DFT results

When a (100)-oriented surface of K2Sn3Te5 (C2/m) (slab thickness = 13.6 Å) is calculated with DFT-r2SCAN, the theoretical minimum direct band gap is 0.516 eV. When a (11-20)-oriented surface of KTlI2 (R-3m) (slab thickness = 12.3 Å) is calculated with HSEsol, the theoretical minimum direct band gap is 3.486 eV. When the (100) surface of Cu2InAlSe4 (I-42m) (5.7 Å film) is calculated with DFT-HSE06, the theoretical minimum direct band gap is 1.765 eV. We ran HISS on Nb2Sn3S7Se3 (Cm) and found that its theoretical minimum direct band gap is 0.527 eV. When Pb2Bi2S5 (P-3m1) is calculated with HSE12, the theoretical minimum direct band gap is 1.450 eV. We ran optB88-vdW on the (11-20) surface of Mg2Cd3S4Te (R3m) (8.3 Å film) and found that its theoretical minimum direct band gap is 1.769 eV. When HgZn2Se3 (Cc) is calculated with HSE03, the theoretical minimum direct band gap is 1.202 eV. When perovskite CaHfS3 is calculated with GW (G0W0@r²SCAN), the theoretical minimum direct band gap is 2.524 eV. When ZrS2Br2 (C2/m) is calculated with HISS, the theoretical minimum direct band gap is 2.795 eV. When the (110) surface of CdZnS2 (Pmn21) (13.7 Å film) is calculated with DFT-HSE06, the theoretical minimum direct band gap is 2.770 eV. When a 2D sheet of YFBr2 (Immm) (1-layer) is calculated with rev-vdW-DF2, the theoretical minimum direct band gap is 3.874 eV. When a (11-20)-oriented surface of CsAuF6 (R-3) (slab thickness = 8.0 Å) is calculated with DFT-HSE06, the theoretical minimum direct band gap is 4.837 eV. We ran DFT-r2SCAN on a (11-20)-oriented surface of HgZn3S4 (P3m1) (slab thickness = 3.9 Å) and found that its theoretical minimum direct band gap is 2.697 eV. When a sheet of Ta2WMoO11 (R3m) (2 layers) is calculated with HISS, the theoretical minimum direct band gap is 4.885 eV. In the lab, bulk LaScO3 (Pnma) shows a band gap of 6.0 eV (onset of optical conductivity). When a (11-20)-oriented surface of LaScO3 (P-6m2) (slab thickness = 17.8 Å) is calculated with DFT-HSE06, the theoretical minimum direct band gap is 2.648 eV. Experiment gives bulk KTaO3 (Pm-3m) a smallest direct gap of 4.15 eV (295 K, spectroscopic ellipsometry). We ran DFT-r2SCAN on a (110)-oriented surface of KTaO3 (C2/c) (slab thickness = 7.8 Å) and found that its theoretical minimum direct band gap is 3.900 eV. When the (11-20) surface of Sr2SbBr (R-3m) (4.7 Å film) is calculated with DFT-HSE06, the theoretical minimum direct band gap is 1.743 eV. We ran HSEsol on Bi2SSeI2 (Pm) and found that its theoretical minimum direct band gap is 2.235 eV and its harmonic mean of the directional hole effective masses is 1.357 mₑ. When a (110)-oriented surface of wurtzite-derived Mg2SbN3 (slab thickness = 10.2 Å) is calculated with DFT-PBEsol, the theoretical minimum direct band gap is 1.152 eV. We ran HSE12s on a sheet of Mg2Al2Se5 (P-3m1) (1 layer) and found that its theoretical minimum direct band gap is 2.386 eV. When a (10-10)-oriented surface of NaN3 (R-3m) (slab thickness = 8.4 Å) is calculated with HSE12s, the theoretical minimum direct band gap is 2.925 eV. We ran sX-LDA on CsPO2H2 (Pnma) and found that its theoretical minimum direct band gap is 6.252 eV. When a (010)-oriented surface of MgY2Te4 (C2/m) (slab thickness = 4.3 Å) is calculated with DFT-HSE06, the theoretical minimum direct band gap is 2.921 eV. Measurements on WS1.4Se0.6 (alloy, P63/mmc) find an optical gap of 1.81 eV (1 layer, micro-photoluminescence peak). We ran HSE06+D3(BJ) on a sheet of W5S7Se3 (Cm) (2 layers) and found that its theoretical minimum direct band gap is 2.126 eV and its harmonic mean of the directional hole effective masses is 0.928 mₑ.